Computed values

Calculations on Cs3RbLi2In2I12 (space group R3m) with PBEsol yield a calculated min. direct gap of 0.993 eV.

Calculations on KNaH2Se2 (space group Pm) (lattice parameters set to KNaH2S2 values) with HSE06@PBE yield a calculated min. direct gap of 3.361 eV.

Calculations on CsCuO2 (space group Cmcm) with PBE yield a calculated min. direct gap of 1.264 eV.

Calculations on Pb2SnTiO6 (space group P4/mmm) with PBE yield a calculated min. direct gap of 1.718 eV.

Calculations on Cd2Zn2PbGeO8 (space group Pmm2) (+3% shear strain between [100] and [010]) with PBE yield a calculated min. direct gap of 0.150 eV.

Calculations on InScO3 (space group C2/m) (on the lattice of InGaO3) with LDA yield a calculated min. direct gap of 3.408 eV.

Calculations on zinc-blende GaAs (space group F-43m) (+3% uniaxial strain along [110], other dimensions held) with PBEsol0 yield a calculated min. direct gap of 1.171 eV. In the lab, unstrained GaAs (zincblende, F-43m) shows a band gap of 1.42 eV (297 K, earlier measurement quoted from literature).

With GW (G0W0@PBE), we obtain for w-BN (space group P63mc) (+2% strain along [1-100], no Poisson relaxation) a calculated min. direct gap of 10.04 eV. Experimentally, BN (hexagonal (layered), P63/mmc) has a smallest direct gap of 6.42 eV (film, 300 K, photocurrent excitation spectroscopy).

With WC, we obtain for Ti2N2O (space group Cmc21) ((100) biaxial strain, ε = -1%) a calculated min. direct gap of 2.184 eV.

Calculations on ordered GeS0.5Se0.5 (space group Pmn21) ([100], [001] shear strain component = +1.2%) with HSE06@PBE yield a calculated min. direct gap of 1.722 eV. In experiments on unstrained GeS0.5Se0.5 (alloy, Pnma), the smallest direct gap is 1.38 eV (polarised absorption and photoreflectance).

Calculations on BaAg2GeS4 (space group I-42m) ((001) plane strained biaxially by +3%, remaining dimensions unchanged) with PBE yield a calculated min. direct gap of 1.326 eV.

Calculations on MgCd2ZnTe4 (space group Cm) (uniaxial strain ε = -0.5% along [001]) with HSE06@PBE yield a calculated min. direct gap of 1.713 eV.

With HSE06@PBE, we obtain for PbHfO3 (space group Pbam) (+1% uniaxial strain along [010]) a calculated min. direct gap of 3.706 eV. In experiments on unstrained PbHfO3 (perovskite, Pbam), the band gap is 3.4 eV (optical measurement).

Calculations on half-Heusler HfNiSi with PBE0 yield a calculated min. direct gap of 2.262 eV.

With PBE, we obtain for Mg2TiSiO6 (space group R3) (uniaxial strain ε = +2% along [0001]) a calculated min. direct gap of 3.427 eV.

Calculations on Al3BN4 (space group P3m1) with PBE0 yield a calculated min. direct gap of 6.748 eV.

With r2SCAN+D3(BJ), we obtain for CuI (space group P3m1) a calculated min. direct gap of 2.144 eV. When CuI (F-43m) is measured, the band gap is 2.95 eV.

With r2SCAN0, we obtain for Pb3ZrTi2O9 (space group P4mm) a calculated min. direct gap of 4.974 eV.

With PBE, we obtain for Cs3LuF3Br3 (space group R3m) (at 1 GPa) a calculated min. direct gap of 4.261 eV.

Calculations on BiTeCl (space group P63mc) (+0.75% uniaxial strain along [0001]) with r2SCAN+D3(BJ) yield a calculated min. direct gap of 1.596 eV. When unstrained BiTeCl (polar hexagonal layered, P63mc) is measured, the band gap is 0.7 eV (optical spectroscopy).

With r2SCAN, we obtain for Sn3Ge3Se3TeS2 (space group Amm2) (at 0.5 GPa) (remark: doubtful: the gap is so narrow that the bands may be crossed or inverted) a calculated min. direct gap of 0.204 eV.

Calculations on ordered Ga0.5Al0.5N (space group P3m1) with r2SCAN yield a calculated min. direct gap of 3.167 eV.

With HSE06, we obtain for Sn2HfTiO6 (space group Amm2) (lattice parameters set to Pb2HfTiO6 values) a calculated min. direct gap of 3.038 eV.

With HSE06@PBE, we obtain for a 2D form of GeBi2Te4 (both in-plane lattice constants changed by -1.6%) a calculated min. direct gap of 1.177 eV.